Q: What does r2SCAN+SOC give for ordered Mg₀.₅Cd₀.₅S₀.₅Se₀.₅ [P4/mmm] (remark: doubtful: it includes the strain energy of another functional's geometry)?
A: The enthalpy of formation is -1.1 eV atom⁻¹.

Task: estimate the r2SCAN result for the (11-20) facet of Ru₅Ni₃ [P3m1] (d_slab = 4.0 Å).
Answer: magnetic moment per atom 0.6 μ_B/atom

Task: estimate the r2SCAN result for a (001) thin film of Ir₂O₂F₃ (≈11-Å-thick layer with the outermost F substituted by Cl, indices in the ordered crystal's lattice basis).
Answer: degree of spin polarisation around EF -16.69 % and maximum local spin moment 1.021 Bohr magnetons

Q: What does optB88-vdW give for the (11-20) facet of LaPtPdIn [P-6m2] (d_slab = 9.2 Å)?
A: The work function is 3.8 eV.

Task: estimate the r2SCAN result for the (100) facet of CsNaSb [I4/mmm] (d_slab = 8.2 Å).
Answer: work function 2.7 eV

Task: estimate the TM result for ordered Ga₀.₇₅Al₀.₂₅P₀.₂₅As₀.₇₅ [Pmm2].
Answer: calculated band-gap energy 1.3 eV

Task: estimate the r2SCAN result for Sr₂Ir₂O₇ [Fd-3m].
Answer: maximum local spin moment 0.217 Bohr magnetons

Q: What does r2SCAN give for palladium(II) selenide [P4₂/m]?
A: The atomic volume is 20 Å^3/atom.
Measurements on PdSe (P42/mbc) find a volume of 19.50 Å³/atom (153 K, diffraction).

Task: estimate the PBEsol result for the (101) surface of Rb2TeBr4I2 [I4/m] (6.4 Å film).
Answer: γ_surf 0.1 J m-2

Task: estimate the SevenNet-l3i5 (machine-learned potential) result for a neutral silver-on-rhodium antisite in AgRhF₄ [P2₁/c] (supercell size: 24 atoms, reference: pure elements).
Answer: ΔEf 0.9 eV

Q: What does PBEsol give for Ti₂Ni [Fd-3m]?
A: The unit cell dimension a is 11.14 Å.
Experiment gives it a = 11.319 Å (diffraction).

Q: What does TM give for cubic barium zirconate [Pm-3m]?
A: The calculated max. energy gap near EF is 3.259 eV and the calculated energy of the lowest unoccupied state relative to the highest occupied state is 3.259 eV.
Measurements on it find a band gap of 5.3 eV (cubic perovskite).